PW91 gives Sn4AlInN2 (P-6m2) a density of states within about 0.2 eV of the Fermi level of 0.346 states/eV per atom.
LDA predicts that RbGaSiO4 (P63) has an electron effective mass of 0.44 m_e.
PBE+D3(BJ) predicts that W3MoSe8 (Imm2) (ε_biax = -0.5% in the (001) plane) has a lattice constant a of 3.264 Å, a lattice constant b of 25.41 Å, a lattice constant c of 5.690 Å, a density of 9.002 g/cm³, a mean distance to the nearest neighbour of 2.531 Å and a shortest distance from Se to its first shell of neighbours of 2.526 Å.
GGA-PBE predicts that A-type Y2O3 (P-3m1) has a bulk modulus of 140 GPa. Measurements on Y2O3 (Ia-3) find a bulk modulus of 148.9 GPa (polycrystal, 99.7% dense, ultrasonic).
GGA-PBEsol gives MnTe (P63/mmc) (ε_biax = +2% in the (11-20) plane) a lattice constant a of 4.019 Å, a density of 6.980 g/cm³, a mean distance to the nearest neighbour of 2.781 Å, a shortest distance from Mn to its first shell of neighbours of 2.781 Å and a strain normal to the (11-20) plane of -1.232 %. As measured, unstrained MnTe (NiAs type, P63/mmc) has a = 4.12, c = 6.7 Å (composition may deviate from nominal). As measured, unstrained MnTe (hexagonal, P63/mmc) has a density of 6 g/cm³ (298 K).
GFN1-xTB (tight binding) gives a sheet of ZrS2 (+1% biaxial strain in its plane) (remark: without LO-TO splitting) a highest zone-center phonon of 275 cm-1.
rigid-ion Morse (force field) gives SnSiO4 (Cmmm) (-4.5% biaxial (100) strain at constant perpendicular cell length) a lowest optical phonon at the zone centre (negative if imaginary) of 157.0 cm⁻¹.
GGA-PBE predicts that Ta4Fe3Ni9 (P-6m2) has a lattice constant a of 5.191 Å and a lattice constant c of 8.420 Å.